Calculated properties

* K2Mn7Fe4O20(OH)2 in C2/m, (201) surface: r²SCAN+U surface energy 0.91 J/m²
* Cr2MnMgGd4O12 in No. 2: PBEsol bulk modulus 187 GPa
* Fe6TaTi in No. 166, double counting: fixed, bands: r2scan, kelvin: 600: r²SCAN+DMFT at 600 K with a fixed double counting magnetic ions' share of the states at the poorer edge of the gap by DMFT, taken as 0 if there is no gap or a wide band sets it 0.00 %
* Pd6Ni2Sb in No. 12: r²SCAN energy of formation -0.16 eV per atom
* IrRu2O6 in No. 58: r²SCAN energy of formation -1.12 eV per atom
* Ti5Ge in P21/m: r²SCAN volume 16.6 Å³ per atom
* CuLaO3 in No. 62: r²SCAN+U largest atomic moment 0.80 μB, magnetisation 0.00 T, lead of parallel spins over the best other order -185 meV per magnetic atom
* MnMo2VB8 in No. 160: r²SCAN net moment 0.17 μB per atom
* AcSbS3 in No. 14: r²SCAN+rVV10 calculated least direct gap 1.76 eV
* SrTiTeO5 in Pc: r²SCAN net moment 0.00 μB per atom
* TeS7 in P21, carriers: holes: HSE06 with spin-orbit coupling where it matters, at 300 K density-of-states mass of the holes in HSE06 2.59 mₑ
* LiK2RbGe3Si in No. 19: r²SCAN volume 30.1 Å³ per atom
* HgAu3V10Nb2 in No. 47, (001) face: PBEsol surface energy 2.37 J/m²
* NiYBaO4 in No. 63: r²SCAN+U volume 13.1 Å³ per atom
* Mn6C2N in No. 141: r²SCAN+rVV10 net moment 0.00 μB per atom
* MnNbP in No. 62, double counting: fixed, bands: r2scan, kelvin: 600: r²SCAN+DMFT at 600 K with a fixed double counting, paramagnetic paramagnet's gap by DMFT 0.0 eV, paramagnet's largest lasting local moment along one axis by DMFT 1.21 μB, largest instantaneous local moment along one axis by DMFT 2.21 μB
* chalcopyrite ZnGeSb2 in I-42d, (103) surface: r²SCAN+D4 (remark: may be polar) surface energy 0.74 J/m²
* ZnAg2Sb in No. 2: r²SCAN+rVV10 energy of formation -0.01 eV per atom
* Cm2Zr2O7 in No. 227: the Hubbard-I limit (on PBEsol, with multiplets scaled as the lanthanides' are) f ion's valence in the Hubbard-I limit 3, energy to bring an electron from the filled bands into the f shell, in the Hubbard-I limit 6.6 eV
* LiV2O4 in Imma: r²SCAN+U volume 10.1 Å³ per atom [experiment: LiV2O4 (Fd-3m): volume 10.00 Å³/atom (295 K, diffraction)]
* RhBa3As3 in No. 62: r²SCAN density 5.63 g/cm³, energy above competing phases 151 meV/atom, cohesive energy 3.94 eV/atom, states at Fermi level 0.41 per eV per atom
* Nb2HfO5 in No. 2: r²SCAN calculated band gap 1.19 eV
* Fe4Cu2BiLiO12 in No. 71: r²SCAN volume 9.7 Å³ per atom
* Mn4TiHf in No. 216: PBEsol shear modulus 63 GPa, Young's modulus 173 GPa